First-principles data

Bi2Fe (I4/mcm) | GGA-PBEsol | lattice constant a: 6.892 Å | lattice constant c: 5.605 Å | density: 11.82 g/cm³ | mean distance to the nearest neighbour: 2.889 Å
H2SeSr2 (P-3m1) | HSE | lattice constant a: 4.304 Å | lattice constant c: 7.032 Å | density: 3.771 g/cm³ | mean distance to the nearest neighbour: 2.621 Å
Be3S2Se2Zn (R3m), biaxial ε_∥ = -3%, (0001) plane | r²SCAN | lattice constant a: 3.527 Å | lattice constant c: 36.36 Å | density: 3.999 g/cm³ | mean distance to the nearest neighbour: 2.160 Å | shortest distance from Be to its first shell of neighbours: 2.095 Å | longest distance from Be to its first shell of neighbours: 2.217 Å
33R-SiC (R3m), -0.5% biaxial strain in the (11-20) plane | GGA-PBEsol | lattice constant a: 3.069 Å | lattice constant c: 82.68 Å | density: 3.248 g/cm³ | mean distance to the nearest neighbour: 1.878 Å | shortest distance from C to its first shell of neighbours: 1.877 Å | longest distance from C to its first shell of neighbours: 1.886 Å; vs experiment: unstrained SiC (33R, R3m): a = 3.08, c = 83.1 Å; unstrained SiC (hexagonal or cubic): density 3.217 g/cm³
CaO8S2Sr (P-3m1) | HSE | lattice constant a: 5.287 Å | lattice constant c: 7.426 Å | density: 2.954 g/cm³ | mean distance to the nearest neighbour: 1.641 Å
Se4Sn2Te2Ti (C2/m) | rVV10 | lattice constant a: 13.49 Å | lattice constant b: 3.837 Å | lattice constant c: 10.21 Å | density: 5.493 g/cm³ | mean distance to the nearest neighbour: 2.674 Å | β of the conventional cell: 101.5 °
ordered Si0.5Ge0.375Sn0.125 (Cm), biaxial ε_∥ = -3%, (001) plane | GGA-PBEsol | lattice constant a: 13.88 Å | lattice constant b: 3.884 Å | lattice constant c: 6.654 Å | density: 4.173 g/cm³ | mean distance to the nearest neighbour: 2.377 Å | shortest distance from Ge to its first shell of neighbours: 2.337 Å
ZrIrRhIn (I-4m2) | r²SCAN | lattice constant a: 4.354 Å | lattice constant c: 7.169 Å | density: 12.25 g/cm³ | mean distance to the nearest neighbour: 2.820 Å
C2Sc3 (P-3m1), pressurized to 10 GPa | r²SCAN | lattice constant a: 3.403 Å | lattice constant c: 6.862 Å | density: 3.834 g/cm³ | mean distance to the nearest neighbour: 2.225 Å | shortest distance from Sc to its first shell of neighbours: 2.177 Å | longest distance from Sc to its first shell of neighbours: 2.416 Å
trigonal Se (P3121), +1.6% biaxial strain in the (11-20) plane | r2SCAN+D3(BJ) (remark: doubtful: two programs disagree under rev-vdW-DF2) | lattice constant a: 4.347 Å; vs experiment: unstrained Se (P3121): a = 4.366, c = 4.954 Å (powder, X-ray diffraction reference card)
CuNb2Sb3 (P-4m2), +1.5% uniaxial strain along [001] | r²SCAN | lattice constant a: 3.746 Å | lattice constant c: 8.535 Å | density: 8.521 g/cm³ | mean distance to the nearest neighbour: 2.787 Å | shortest distance from Nb to its first shell of neighbours: 2.857 Å | longest distance from Nb to its first shell of neighbours: 3.049 Å
CHfInSc2 (P4/mmm), +0.5% strain applied along the [110] axis | r²SCAN | lattice constant a: 4.532 Å | lattice constant c: 4.509 Å | density: 7.088 g/cm³ | mean distance to the nearest neighbour: 2.447 Å | shortest distance from In to its first shell of neighbours: 3.195 Å | longest distance from In to its first shell of neighbours: 3.214 Å
InLaMgSc (F-43m) | r²SCAN | lattice constant a: 7.525 Å | density: 5.035 g/cm³ | mean distance to the nearest neighbour: 3.258 Å
B7N5P2 (I-4m2) | r²SCAN | lattice constant a: 2.749 Å | lattice constant c: 27.37 Å | density: 3.333 g/cm³ | mean distance to the nearest neighbour: 1.659 Å
BiCuOSe (P4/nmm) | GGA-PBEsol | lattice constant a: 3.896 Å | lattice constant c: 8.887 Å | density: 9.049 g/cm³ | mean distance to the nearest neighbour: 2.402 Å | shortest distance from O to its first shell of neighbours: 2.322 Å | longest distance from O to its first shell of neighbours: 2.322 Å; vs experiment: a = 3.93, c = 8.932 Å (293 K, neutron powder diffraction), density 8.9 g/cm³ (298 K, theoretical density from unit cell)
chalcopyrite zinc tin antimonide | r²SCAN | lattice constant a: 6.311 Å | lattice constant c: 12.67 Å | density: 5.628 g/cm³ | mean distance to the nearest neighbour: 2.692 Å | shortest distance from Sn to its first shell of neighbours: 2.834 Å | longest distance from Sn to its first shell of neighbours: 2.834 Å; vs experiment: a = 6.273, c = 12.546 Å (chalcopyrite, 298 K), density 5.752 g/cm³ (chalcopyrite, X-ray)
Sr2HgO2Cl2 (C2/m), -1% biaxial strain in the (001) plane | r²SCAN (remark: doubtful: two programs disagree under PBEsol) | lattice constant a: 11.80 Å | shortest distance from Hg to its first shell of neighbours: 1.982 Å | longest distance from Hg to its first shell of neighbours: 1.982 Å
cadmium tin nitride (I-42d) | r²SCAN | lattice constant a: 5.079 Å | lattice constant c: 9.674 Å | density: 6.897 g/cm³ | mean distance to the nearest neighbour: 2.119 Å
As2BRb3 (C2/c), pressurized to 4.5 GPa | HSE | lattice constant a: 9.252 Å | lattice constant b: 8.861 Å | lattice constant c: 9.222 Å | density: 3.943 g/cm³ | mean distance to the nearest neighbour: 2.488 Å | shortest distance from As to its first shell of neighbours: 1.845 Å; vs experiment: As2BRb3 (C2/c): a = 9.772, b = 9.443, c = 9.649 Å (on the paper's own axes); As2BRb3 (monoclinic, C2/c) at ambient pressure: density 3.334 g/cm³ (single crystal, X-ray density)
SiSSe (Ima2), +1% biaxial strain in the (010) plane | HSE06+D3 | lattice constant a: 5.737 Å | lattice constant b: 10.37 Å | lattice constant c: 5.785 Å | density: 2.686 g/cm³ | mean distance to the nearest neighbour: 2.181 Å | shortest distance from Se to its first shell of neighbours: 2.271 Å; vs experiment: unstrained SiSSe (phase not stated): density 2.67 g/cm³ (orthorhombic, shock-synthesised, X-ray density)
ordered InAs0.5Sb0.5 (C2/m) | GGA-PBEsol | lattice constant a: 7.024 Å | lattice constant b: 4.054 Å | lattice constant c: 7.399 Å | density: 7.086 g/cm³ | mean distance to the nearest neighbour: 2.876 Å | mean distance from As to its 6 nearest neighbours: 2.824 Å
Ge2O6Zr (P-31m) | r²SCAN | lattice constant a: 4.871 Å | lattice constant c: 4.579 Å | density: 5.868 g/cm³ | mean distance to the nearest neighbour: 1.915 Å | shortest distance from Zr to its first shell of neighbours: 2.127 Å | longest distance from Zr to its first shell of neighbours: 2.127 Å
zirconium diselenide (R-3m), pressurized to 1 GPa | r2SCAN+D3(BJ) | lattice constant a: 3.770 Å | lattice constant c: 18.59 Å | density: 5.425 g/cm³ | mean distance to the nearest neighbour: 2.682 Å | shortest distance from Zr to its first shell of neighbours: 2.682 Å | longest distance from Zr to its first shell of neighbours: 2.682 Å; vs experiment: ZrSe2 (hexagonal, P-3m1) at ambient pressure: density 5.48 g/cm³
CsK2SbO4 (I-42m), at 5 GPa | r²SCAN | lattice constant a: 6.408 Å | lattice constant c: 7.509 Å | density: 4.274 g/cm³ | mean distance to the nearest neighbour: 2.192 Å | mean distance from the Sb site to its 4 nearest neighbours: 1.876 Å